Simulation summary

## BaIn₂Po₄ in I422
r²SCAN results
formation energy: -0.78 eV/atom

## CaMg₅Te₂O₁₂ in P1
r²SCAN results
density: 4.38 g/cm³
energy above competing phases: 28 meV/atom
cohesive energy: 4.83 eV/atom

## AuCl2 in P-1
HSE results
theoretical least direct gap: 1.84 eV

## 2H-NbS₂
r2SCAN+D4 results
density: 4.40 g/cm³
states at Fermi level: 0.50 per eV per atom
experimental value: density 4.41 g/cm³ (hexagonal)

## SrAcCuH₆ in P3m1
r2SCANh results
theoretical least direct gap: 1.78 eV
density: 6.09 g/cm³
energy above competing phases: 88 meV/atom

## CaBi₂Te₄ in R3̄m
HSE06 with spin-orbit coupling results
narrowing of HSE06's band gap by spin-orbit coupling: 0.95 eV

## SiOCl₂ in P1̄
r2SCAN+rVV10 results
volume: 22.3 Å³/atom

## NiSi₃P₄ in C2
GGA-PBE results
formation energy: -0.23 eV/atom

## AgF2 in Cmce
r²SCAN results
net magnetic moment: 0.00 μB/atom

## MgInGaTe4 in R3m
HSE results
theoretical least direct gap: 0.66 eV

## LiMg2InTe4 in I-4
HSEsol results
theoretical least direct gap: 2.40 eV
density: 4.33 g/cm³
energy above competing phases: 6 meV/atom

## Y₂NbB₄N in P6₃/mmc
r²SCAN results
volume: 11.4 Å³/atom

## EuGaAl in P6₃/mmc
r²SCAN results
theoretical band gap: 0.00 eV

## MnCrSi₂O₆ in C2/c
r2SCAN+U+rVV10 results
largest atomic moment: 4.22 μB
magnetisation: 0.00 T
lead of parallel spins over the best other order: -20.5 meV per magnetic atom

## Sr2Br3 in C2/m
HSEsol results
net magnetic moment: 0.00 μB/atom

## Rb₃Sb₇ in P6₃mc
TASK results
theoretical excess of the least direct gap over the band gap in TASK: 0.00 eV

## Cd(OH)2 in P-3m1
r2SCAN+D3 results
density: 4.99 g/cm³
energy above competing phases: -23 meV/atom
experimental value: density 4.79 g/cm³ (hexagonal)

## SiN in Cmc21
GGA-PBE results
shear modulus: 90 GPa
Young's modulus: 228 GPa

## Ba₇Ga₂Bi₆ in R3
r²SCAN results
density: 6.58 g/cm³
energy above competing phases: 13 meV/atom
cohesive energy: 3.26 eV/atom

## α′-NaV₂O₅
r²SCAN results
largest atomic moment: 0.36 μB
magnetisation: 0.00 T
lead of parallel spins over the best other order: -12 meV per magnetic atom

## VO₂ in P2₁/c
GGA-PBE results
volume: 9.3 Å³/atom
experimental value: volume 9.84 Å³/atom (diffraction)

## KInAl₂Se₄ in I422
r2SCAN+rVV10 results
volume: 25.4 Å³/atom

## Tl₃BSe₃ in P2₁/m, gap: HSE06, wavelength: 589, thickness: 500
r2SCAN with independent particles and HSE06's gap results
spread of the onset of absorption between polarisations: 0.37 eV
absorption coefficient at 589 nm: 1.01 per μm
limiting solar efficiency of a film 500 nm thick: 16.2 %
electronic permittivity by independent particles: 8.14

## Li₆CuAsS₂ in P6₃/mmc
r²SCAN results
volume: 15.4 Å³/atom